formula; space group; case; theory; remark; result; measured
Li2(N3)Cl; #12; -; r2SCAN meta-GGA; -; magnetic moment 0.00 Bohr magnetons per atom; -
CrSi2-type TaGe2; -; -; r2SCAN+rVV10; -; formation enthalpy -0.24 eV per atom; -
CaAl2Te4; #82; -; r2SCAN+rVV10; -; "mass density 4.33 g/cm3; energy above the lowest-energy combination of other phases 56 meV per atom; E_coh 3.69 eV per atom"; -
AgZn2InTe4; I-4; -; HSE06 hybrid DFT; -; theoretical bandgap 1.34 eV; -
cubic CsHgCl3; Pm-3m; -; HSE06 with spin-orbit coupling; -; "signed inversion gap at the HSE06 level (positive if normal, negative if inverted) 1.95 eV; HSE06 band gap including spin–orbit coupling 0.45 eV; HSE06 topological band gap 0.00 eV"; -
Ti2CuH2; I4/mmm; -; r2SCAN meta-GGA; -; "highest Γ-point phonon frequency without LO–TO splitting 1341 cm⁻¹; wavenumber of the softest optical phonon 155 cm⁻¹; frequency of H vibrating in phase with its periodic images 1238 cm⁻¹"; -
Cu3In2Ga; P6/mmm; -; r2SCAN meta-GGA; -; formation enthalpy -0.05 eV per atom; -
AsSI; #14; -; HSE06+D3; -; "theoretical smallest direct gap 2.69 eV; mass density 4.81 g/cm3; energy above the lowest-energy combination of other phases -22 meV per atom"; -
LaPaO4; R-3m; temperature: 300; Boltzmann equation in PET-MAD, on a structure that the potential relaxed and DFT didn't; -; "mean phonon thermal conductivity κph at room temperature from the Peierls-Boltzmann equation with a learned interatomic potential 5.29 W/(m·K); highest principal lattice thermal conductivity at room temperature from the Peierls–Boltzmann equation with a machine-learned force field 6.60 W/(m·K); lattice thermal conductivity along the least conductive direction at room temperature (BTE, machine-learned potential) 4.64 W/(m·K); κph anisotropy ratio (max/min, 300 K, MLFF + BTE) 1.42; isotopically pure mean κL at room temperature (MLIP, BTE) 5.29 W/(m·K); average phonon linewidth-to-frequency ratio at room temperature from the Boltzmann transport equation with a machine-learned interatomic potential 3.5 %"; -
BaPb2As2; R-3m; -; rev-vdW-DF2; -; theoretical bandgap 0.00 eV; -
YSeS; #129; -; r2SCAN meta-GGA; -; "energy width ΔE of the transparent range above the lowest plasmon resonance 0.00 eV; spectral width of the hyperbolic region 2.04 eV; chroma 47; CIE 1976 lightness (L*) 76; a* 5; b* 47"; -
BaHg2; #74; -; r2SCAN+rVV10; -; magnetic moment 0.00 Bohr magnetons per atom; -
Li2Pd; #140; -; r2SCAN meta-GGA; -; formation enthalpy -0.31 eV per atom; -
CsLiThTe3; #63; element: Cs; PBEsol, harmonic; -; "PBEsol frequency of the lowest zone-center optical mode (imaginary given as negative) 29 cm⁻¹; GGA-PBEsol frequency of the top Gamma-point phonon excluding the LO shift 342 cm⁻¹; PBEsol frequency of the softest cell-doubling mode (negative values denote imaginary modes) 17 cm⁻¹; most negative imaginary-mode wavenumber calculated with the PBEsol functional (0 if none) 0 cm⁻¹; ω_max (PBEsol phonons) 345 cm⁻¹; mean vibrational frequency calculated with the PBEsol functional 119 cm⁻¹"; -
Li2NiF4; #139; compare: mixture; RPBE against the same mixture; -; RPBE reaction energy for formation from the competing phases 15 meV per atom; -
TlNbWO6; R3m; -; r2SCAN meta-GGA; -; cell volume per atom 14.0 Å³/atom; -
SrPb2As2; #166; -; rev-vdW-DF2; -; "mass density 7.12 g/cm3; energy above the lowest-energy combination of other phases -74 meV per atom; DOS at EF 0.01 per eV per atom"; -
PbCuAsO4; P-1; -; r2SCAN meta-GGA; -; magnetic moment 0.00 Bohr magnetons per atom; -
LiSc(CN2)2; #12; -; r2SCAN meta-GGA; -; formation enthalpy -0.85 eV per atom; -
PtI4; #15; -; rev-vdW-DF2; -; cell volume per atom 34.5 Å³/atom; PtI4 (Pbca): volume = 34.80 Å³/atom (diffraction)
antiperovskite Li3HS; -; -; HSE06 hybrid DFT; -; theoretical smallest direct gap 5.77 eV; -
Ba5Nb8O18; P4/mmm; -; r2SCAN, from the optical spectrum; -; intraband plasma energy ħω_p 3.49 eV; -
ZnPtO3; R-3; -; r2SCAN meta-GGA; -; magnetic moment 0.00 Bohr magnetons per atom; -
ordered Mg0.5Zn0.5Ga3; #225; -; isotropic Eliashberg theory in PBEsol; -; Tc (isotropic Migdal–Eliashberg) 4.6 K; -
SrPuCl4; #15; -; r2SCAN+rVV10; the magnetic order is undecided; magnetic moment 1.00 Bohr magnetons per atom; -
Ba2AgSb; #225; -; HSE06 hybrid DFT; -; theoretical bandgap 0.48 eV; -
SrAl2Se4; #97; -; an independent-particle absorption spectrum (r2SCAN, shifted to G0W0's gap); -; "optical birefringence at 230 nm 0.365; optical constant n at 230 nm 3.34; theoretical optical absorption edge minus bandgap 0.21 eV"; -
HgBF4; C2/m; -; HSE06 hybrid DFT; -; cell volume per atom 15.6 Å³/atom; -
Sc4NiPt3; Im-3m; -; r2SCAN, from the optical spectrum; -; intraband plasma energy ħω_p 6.67 eV; -
CaNbN2; #166; -; r2SCAN meta-GGA; -; "shear modulus 147.3 GPa; E 357 GPa"; -
LuSF; #62; -; r2SCAN meta-GGA; -; bulk modulus 95 GPa; -
YCuIn; #189; -; r2SCAN meta-GGA; -; theoretical bandgap 0.00 eV; -